First-principles data

## Li3Mn2Au4 (C2/m, No. 12)
PBEsol+DMFT results
largest lasting moment of a d shell in the paramagnet: 3.792 μB
largest instantaneous moment of a d shell: 3.879 μB

## PtFeSb6 (C2/m, No. 12)
PET-OMat-S (machine-learned potential) results
remark: without LO-TO splitting
highest zone-center phonon: 275 cm-1

## Zn4Mg2S5Te (P3, No. 143)
DFT (PBEsol) results
volume: 21.6 Å³/atom

## Cu2La3O7 (I4/mmm, No. 139), on the lattice of La3Pd2O7
HSE06 hybrid DFT results
density of states within about 0.4 eV of the Fermi level: 0.164 states/eV per atom

## AuAgCo4Y6 (I4/mmm, No. 139)
HSEsol results
density of states within about 0.4 eV of the Fermi level: 0.468 states/eV per atom
spin polarisation near the Fermi level: 22.30 %
largest spin moment on one atom: 1.653 μB

## PbSnO3 (R-3)
r2SCAN meta-GGA results
volume: 17.2 Å³/atom
experiment: PbSnO3 (Fd-3m): volume 15.39 Å³/atom (diffraction)

## AlInB2P4 (P3m1, No. 156)
r2SCAN meta-GGA results
density: 3.507 g/cm³
mean distance to the nearest neighbour: 2.127 Å
lattice constant a: 3.578 Å
lattice constant c: 12.27 Å
mean distance from the In site to its 4 nearest neighbours: 2.432 Å

## Nb2Cr3Mo (R-3m)
HISS results
calculated band gap: 0.00 eV

## NiPt3Ge4 (Pm, No. 6)
PET-OMat-S (machine-learned potential) results
volume: 16.1 Å³/atom

## AlCd3Ni4 (I4/mmm, No. 139), on the lattice of Pd4Cd3Al
r2SCAN meta-GGA results
mean distance to the nearest neighbour: 2.724 Å
mean distance from the Ni site to its 13 nearest neighbours: 2.890 Å

## cubic SnCsCl3 (Pm-3m, No. 221)
MACE-MPA-0 (machine-learned potential) results
volume: 35.6 Å³/atom
experiment: volume 33.35 Å³/atom (diffraction)

## Mg6Te5Se (C2/m, No. 12), +3.6% shear strain between [001] and [010]
DFT (PBEsol) results
hole mass (harmonic mean over directions): 0.296 m_e
energy relative to the unstrained cell: 3.417 meV/atom
shear stress: 1.225 GPa

## MnMgTeO6 (P312, No. 149), at 8 GPa
PET-OMat-S (machine-learned potential) results
remark: not the ground state
volume: 10.6 Å³/atom

## Sn4Au2Pd (R-3m, No. 166), on the lattice of PdAu2In4
vdW-DF-C09 results
density of states within about 0.2 eV of the Fermi level: 0.402 states/eV per atom

## CaMg2Hf9O3 (P-3m1)
DFT-LDA results
density of states within about 0.4 eV of the Fermi level: 0.748 states/eV per atom

## ordered Ga0.625Al0.375P (Amm2, No. 38), -1% uniaxial strain along [001]
MACE-MPA-0 (machine-learned potential) results
energy relative to the unstrained cell: 0.487 meV/atom
uniaxial stress, positive in tension: -0.737 GPa

## CaAg6Ge2 (P4/mmm), +1% biaxial strain in the (001) plane
r2SCAN meta-GGA results
lattice constant a: 4.395 Å
lattice constant c: 8.966 Å
density: 7.981 g/cm³
mean distance to the nearest neighbour: 2.710 Å
shortest distance from Ag to its first shell of neighbours: 2.621 Å
longest distance from Ag to its first shell of neighbours: 3.275 Å

## GeS (Imm2, No. 44)
HSE06 hybrid DFT results
calculated smallest direct gap: 1.703 eV
experiment: GeS (Pnma): smallest direct gap 1.7 eV (single crystal, 20 K, photoreflectance)

## C2N4O4S3 (C2/c)
r2SCAN+D3(BJ) results
hole mass (harmonic mean over directions): 3.295 m_e

## AgMgCl3 (P21/m, No. 11)
PBE0 results
remark: doubtful: it includes the strain energy of another functional's geometry
energy relative to the R-3 structure: 7.33 meV/atom

## InCs2H5 (P4/mmm, No. 123)
HSE06 hybrid DFT results
formation energy: -0.10 eV/atom

## C10H5ClO3 (P-1, No. 2), at 2 GPa
PBEsol+D3(BJ) results
calculated band gap: 1.99 eV

## Rh2Cr2C (R-3m, No. 166)
vdW-DF2 results
formation energy: -0.10 eV/atom

## AlCuS2 (Cm, No. 8)
DFT-LDA results
calculated band gap: 0.00 eV
experiment: AlCuS2 (chalcopyrite, I-42d): band gap 3.49 eV

## MoTe2 (P-6m2, No. 187)
optB88-vdW results
calculated band gap: 0.79 eV
experiment: MoTe2 (2H, P63/mmc): band gap 0.86 eV (300 K, near-infrared transmission in diamond anvil cell)

## Fr2PtF6 (Fm-3m)
HSE06 hybrid DFT results
formation energy: -2.25 eV/atom

## Ti3Si5C8 (P3m1)
HSE06 hybrid DFT results
remark: doubtful: it includes the strain energy of another functional's geometry
formation energy: -0.20 eV/atom

## Al5Ga2P4As3 (R3m, No. 160), +1.5% biaxial strain in the (10-10) plane
HSE06 hybrid DFT results
calculated band gap: 1.77 eV

## VW2S3Se3 (Cm, No. 8)
PBEsol+DMFT results
largest lasting moment of a d shell in the paramagnet: 0.364 μB
largest instantaneous moment of a d shell: 1.823 μB
mass enhancement of the quasiparticles: 1.242

## LiYBaSSe2 (Cmcm, No. 63)
r2SCAN meta-GGA results
hole mass (harmonic mean over directions): 0.576 m_e

## Fe5CoNi2 (I4/mmm), +1% biaxial strain in the (001) plane
DFT (PBEsol) results
density of states within about 0.2 eV of the Fermi level: 0.896 states/eV per atom
spin polarisation near the Fermi level: -39.91 %
largest spin moment on one atom: 2.568 μB
energy relative to the unstrained cell: 1.747 meV/atom
mean in-plane stress, positive in tension: 2.683 GPa

## BiCl3 (Pmmn, No. 59)
optPBE-vdW results
volume: 29.6 Å³/atom
experiment: BiCl3 (Pna21): volume 27.58 Å³/atom (diffraction)